DFT results

BaCr2O5 (space group Pmmn), +4.5% uniaxial strain parallel to [001]
functional: HISS
net spin moment: 0.0 Bohr magnetons per atom

K2CaCd2Te4 (space group C2/m), on the lattice of K2SrCd2Te4
functional: PBEsol
computed direct band gap: 1.258 eV

NbOBrI2 (space group C2/m), +0.5% (010) biaxial strain
functional: HSE06+D3(BJ)
computed direct band gap: 1.448 eV

Nb2Cu (space group P6_3/mmc)
functional: r²SCAN
V/N: 16 Å³ per atom

TiAu4 (space group I4/m), -1% (001) biaxial strain
functional: r2SCAN+rVV10+SOC
remark: doubtful: the average over energy may be far from the value at the Fermi level itself, and can even change the other way
density of electronic states g(E) within roughly 0.2 eV on either side of the Fermi level: 0.608 states/eV per atom

MoAs (space group P6_3/mmc)
functional: r²SCAN
ΘD (elastic): 486.6 K

Hf2Ni4ZnGa (space group P-31m)
functional: PBEsol
V/N: 14 Å³ per atom

PF3 (space group Ama2), -0.75% (100) biaxial strain
functional: LC-ωPBE
computed direct band gap: 13.40 eV

CaLaAuZn (space group F-43m)
functional: PBEsol
lattice parameter a: 7.306 Å
volumetric mass density: 7.517 g/cc
avg. NN distance rNN: 3.164 Å

PtCoGeSi (space group P4mm), keeping the PtTiGeSi lattice
functional: HSE06
bulk modulus B: 78 GPa

4H-Ag, -1% uniaxial strain parallel to [11-20]
functional: r²SCAN
density of electronic states g(E) within roughly 0.2 eV on either side of the Fermi level: 0.263 states/eV per atom
mean carrier speed at the Fermi energy: 14.42 10⁵ m/s
strain energy: 0.260 meV/atom
uniaxial normal stress (compression negative): -0.841 GPa

cubic Mn3Ga (space group Fm-3m), +1% (111) biaxial strain
functional: r²SCAN
density of electronic states g(E) within roughly 0.2 eV on either side of the Fermi level: 0.590 states/eV per atom
mean carrier speed at the Fermi energy: 4.015 10⁵ m/s
spin polarization ratio near the Fermi energy: -7.71 %
largest on-site spin moment: 3.715 Bohr magnetons
lab value: unstrained Mn3Ga (I4/mmm): ordered moment 2 μB (powder, for Mn, neutron diffraction)

CdNb2O6 (space group C2/m)
functional: r²SCAN
optical transition energy (median): 7.632 eV

Pt2Al3 (space group P-3m1), +2.25% shear strain between [0001] and [1-100]
functional: rev-vdW-DF2
density of electronic states g(E) within roughly 0.2 eV on either side of the Fermi level: 0.174 states/eV per atom

HfZr2Pt4As4 (space group I-42m)
functional: HSE06
V/N: 20 Å³ per atom

MnFe2PdNi2 (space group Pmmm), at 1.5 GPa
functional: PET-OMat-S (machine-learned potential)
V/N: 12 Å³ per atom

Li4ZrS4 (space group I-42m)
functional: PET-OMAD-S (machine-learned potential)
ΔEf: -1.3 eV/atom

C8H7NTe2 (space group P21)
functional: HSE06+D3
computed band gap Eg: 1.2 eV

RbCdCl2Br (space group P4/mmm)
functional: CAM-B3LYP
remark: without LO-TO splitting
maximum zone-center phonon frequency (no LO-TO splitting): 231 1/cm

Ti2Co2Pd2GaAl (space group P-4m2)
functional: HSE03
density of electronic states g(E) within roughly 0.2 eV on either side of the Fermi level: 0.234 states/eV per atom
spin polarization ratio near the Fermi energy: 59.77 %
largest on-site spin moment: 1.867 Bohr magnetons

BaMgAg2Nb2O8 (space group P-3), keeping the BaMgAg2As2O8 lattice
functional: PBEsol
elastic stiffness coefficient c33: 146.5 GPa
elastic stiffness coefficient c44: 30.78 GPa
Poisson's ratio (Voigt–Reuss–Hill average): 0.388
isotropic aggregate VP: 5.075 km s⁻¹
transverse elastic wave velocity in the polycrystal: 2.172 km s⁻¹
ΘD (elastic): 307.4 K

cubic AgTaO3
functional: PBEsol
harmonic average of the effective mass of holes over crystal directions: 1.604 m0
arithmetic mean of the Voigt and Reuss shear moduli: 91.71 GPa
Hill-averaged Young's modulus: 241.9 GPa
elastic stiffness coefficient c11: 457.4 GPa
elastic stiffness coefficient c12: 105.2 GPa

Cd2Mg6S5Te3 (space group P3m1)
functional: HSE06
computed band gap Eg: 1.4 eV

BaPbAl4Se4Te4 (space group C222)
functional: N12
photon energy at which the absorption coefficient reaches 10 μm⁻¹: 2.489 eV
optical reflectance for 589 nm light: 30.86 %
index of refraction at 589 nm: 3.499
589 nm extinction coefficient: 0.028
index of refraction at 193 nm: 1.587
193 nm extinction coefficient: 2.123